When C₇H₈O in P2₁ is calculated with SCC-DFTB+LJ (tight binding) (remark: doubtful), the hole mass (harmonic mean over directions) is 7.583 m_e.
When Rb₂InBiI₆ in Fm3̄m is calculated with M06-2X, the onset of strong absorption (10 per μm) is 3.098 eV, the reflectance at 589 nm is 17.41 %, the refractive index at 589 nm is 2.432, the extinction coefficient at 589 nm is 0.000, the refractive index at 193 nm is 1.262 and the extinction coefficient at 193 nm is 1.085.
When Ti₃RuCoCu in I4/mmm (ordering with I4/mmm symmetry, 100% of pairs unlike) is calculated with PBEsol, the energy of formation is -0.39 eV/atom.
We ran PBEsol on Pd₄NiAgSn₂ in P4/nmm and found that its reflectance at 589 nm is 54.00 %, its refractive index at 589 nm is 2.078, its extinction coefficient at 589 nm is 2.932, its refractive index at 193 nm is 1.650 and its extinction coefficient at 193 nm is 1.788.
We ran r2SCAN on ScPO₄ in Cmcm and found that its density is 3.281 g/cm³, its mean distance to the nearest neighbour is 1.616 Å, its lattice constant a is 5.295 Å, its lattice constant b is 8.001 Å, its lattice constant c is 6.687 Å and its mean distance from the Sc site to its 6 nearest neighbours is 2.133 Å. Experiment gives ScPO4 (pretulite, I41/amd) a density of 3.71 g/cm³ (calculated from X-ray cell).
When Au₃AsSe₄ in P4̄3m is calculated with BEEF-vdW, the energy of formation is 0.10 eV/atom.
We ran PBEsol on Nb5MoCo4 in P4/mmm (-0.5% biaxial strain in the (001) plane) and found that its calculated band gap is 0.00 eV.
When HfSe3 in P21/m (-3% biaxial strain in the (001) plane) is calculated with r2SCAN+D3(BJ), the lattice constant a is 5.230 Å, the lattice constant b is 3.605 Å, the lattice constant c is 9.568 Å, the density is 7.712 g/cm³, the mean distance to the nearest neighbour is 2.526 Å and the shortest distance from Hf to its first shell of neighbours is 2.690 Å. Measurements on HfSe3 (P21/m) find a = 5.379 Å (295 K, powder X-ray diffraction, on the paper's own axes).